Calculated properties

## CuAgSn in P4/nmm, on the lattice of CuInSn
DFT-HSE06 results
calculated band gap: 0.00 eV

## CdSn2Se2Te in P3m1
BEEF-vdW results
calculated band gap: 0.00 eV

## Sc2TaZn6 in P6/mmm, hexagonal
MS-PBEl results
calculated band gap: 0.00 eV

## HgNa2S3SeSi in Cm, monoclinic, on the lattice of Ag2HgSiS3Se
B1WC results
calculated band gap: 2.19 eV

## K2S2SbScTe2 in P2/m, monoclinic
r2SCAN+rVV10 results
calculated band gap: 1.12 eV

## ordered Zr0.5Ti0.5Se2 in P2/m, monoclinic, -2% uniaxial strain along [010]
optB88-vdW results
calculated band gap: 0.00 eV

## AsRhTi in F-43m, cubic, +2% uniaxial strain along [111], other dimensions held
DFT-HSE06 results
calculated band gap: 1.60 eV

## CdNaRbSe2 in I-4m2, tetragonal, on the lattice of RbNaCdS2
HSE03 results
calculated band gap: 1.92 eV

## CaFHO in Pmn21, orthorhombic
DFT-HSE06 results
calculated band gap: 6.94 eV

## AgAlSe8Tl4 in P-42m, tetragonal, on the lattice of AgIn4AlSe8
r2SCAN+SOC results
calculated band gap: 0.16 eV

## NbC in P-6m2
DFT-HSE06 results
calculated band gap: 0.00 eV
experiment: NbC (phase not stated): band gap = 0 eV (a metal, no gap)

## SSe5Sn2Zr in P3m1, trigonal
DD-r2SCANH results
calculated band gap: 1.42 eV

## InGaAl2N4 in P-42m, +0.8% biaxial strain in the (110) plane
MN15 results
calculated band gap: 4.69 eV

## Cu2LaNi3 in P6/mmm, hexagonal
DFT-HSE06 results
calculated band gap: 0.00 eV
experiment: band gap = 0 eV (Haucke compound, a metal, no gap)

## Co2LaY in Amm2, orthorhombic
PBEsol+DMFT results
calculated band gap: 0.00 eV

## B-O5Ta2 in C2/c, monoclinic, -1.5% biaxial strain in the (001) plane, other dimensions held
AM05 results
calculated band gap: 3.23 eV
experiment: unstrained O5Ta2 (phase not stated): band gap = 4.2 eV (300 K)

## GeO4Zn2 in Imma, orthorhombic
DFT-HSE06 results
calculated band gap: 2.97 eV
experiment: GeO4Zn2 (R-3): band gap = 4.68 eV

## AlGa in P-6m2, on the lattice of MgGa
HSE03 results
calculated band gap: 0.00 eV

## Br6CdCsSc in P312, trigonal
DD-r2SCANH results
calculated band gap: 6.00 eV

## GaSb, +1.5% biaxial strain in the (110) plane
M05 results
calculated band gap: 1.15 eV
experiment: unstrained GaSb (zincblende, F-43m): band gap = 0.7 eV (300 K)

## InAl2NSb2 in Cm
HSE03 results
calculated band gap: 0.00 eV

## BaBrClH in Pm, monoclinic, at 4 GPa
DFT-HSE06 results
calculated band gap: 6.43 eV

## AsLi2PZn2 in Cm, monoclinic, +2.4% uniaxial strain along [100]
DFT-HSE06 results
calculated band gap: 1.70 eV

## Rb2SSb2Se3 in P1, triclinic
DFT-r2SCAN results
calculated band gap: 1.75 eV

## Al4Ir2Ti in R-3m, rhombohedral
DFT-HSE06 results
calculated band gap: 0.00 eV

## TaW4 in R-3m, rhombohedral, +2% biaxial strain in the (11-20) plane, other dimensions held
HISS results
calculated band gap: 0.00 eV

## ordered PbS0.2Te0.8 in R-3m, rhombohedral
r2SCAN+rVV10 results
calculated band gap: 0.90 eV

## ScRhTe in F-43m, +0.75% biaxial strain in the (001) plane
TPSSh results
calculated band gap: 0.92 eV

## BiLa6O12 in R-3, rhombohedral
HISS results
calculated band gap: 0.00 eV

## Al3Au2Ba in P6/mmm, hexagonal
DFT-PBEsol results
calculated band gap: 0.00 eV

## Pb3Se4Sn in R-3m, rhombohedral
optB88-vdW results
remark: doubtful: so small a gap may close between the k-points
calculated band gap: 0.04 eV

## Cu2ScSi2 in I4/mmm, tetragonal
SCAN results
calculated band gap: 0.00 eV